DFT results

portlandite (CaH2O2), 2D sheet, 3-layer slab
functional: r2SCAN+D3(BJ)
theoretical band gap: 4.5 eV

NiRuSi2 (No. 31)
functional: hybrid DFT (HSE06)
remark: doubtful
theoretical band gap: 0.5 eV

Pt2V, (001) thin film, ca. 13 Å thick
functional: r2SCAN+rVV10
theoretical band gap: 0.0 eV

SrH2, (001) thin film, thickness ~14 Å, Br replacing the outermost H atoms
functional: hybrid DFT (HSE06)
theoretical band gap: 4.3 eV

Zn3SSeTe(11-20) surface (No. 156), 8.2 Å thick film
functional: PBE0@PBE
theoretical band gap: 3.3 eV

CrSi2(0001) surface (No. 181), 12.6 Å thick film
functional: hybrid DFT (HSE06)
remark: doubtful
theoretical band gap: 0.6 eV
measured: bulk CrSi2 (hexagonal C40, P6222): band gap = 0.4 eV (quoted from earlier experiments)

SnSi, (100) thin film, thickness ~11 Å, Ge replacing the outermost Si atoms
functional: PBE+rVV10L
theoretical band gap: 0.0 eV

C (No. 227)
functional: RPBE
theoretical band gap: 4.1 eV
measured: band gap = 5.45 eV (diamond)

RhLaO3 (No. 62)
functional: DFT (PBEsol)
theoretical band gap: 0.6 eV
measured: band gap = 1.6 eV (perovskite, approximate value)

Fe2P (No. 189)
functional: DFT (PBEsol)
theoretical band gap: 0.0 eV
measured: band gap = 0 eV (metallic, no gap)

YSc2Al3N6 (Cm)
functional: DFT (r2SCAN)
theoretical band gap: 1.4 eV

4H-CdI2 (No. 186), 2D sheet, 1L nanosheet
functional: PBE+D3(BJ)
theoretical band gap: 2.4 eV
measured: bulk CdI2 (P63mc): band gap = 3.47 eV (an indirect gap, at an unstated temperature, from the absorption edge)

ReO3-type AlF3
functional: DFT-LDA
theoretical band gap: 7.6 eV
measured: AlF3 (R-3c): band gap = 11.0 eV (approximate value)

1T-HfSe2 (P-3m1), sheet, 4 layers
functional: PBE+rVV10L
theoretical band gap: 0.3 eV
measured: bulk HfSe2 (P-3m1): band gap = 1.1 eV

In3PAs2 (C2), (100) surface, 12.6 Å film
functional: SCAN
theoretical band gap: 1.1 eV
measured: bulk In3PAs2 (alloy, F-43m): band gap = 0.7 eV (0 K, transmission edge and photoluminescence)

Ag, (0001) thin film, thickness ~14 Å, Cu replacing the outermost Ag atoms
functional: PBE+rVV10L
theoretical band gap: 0.0 eV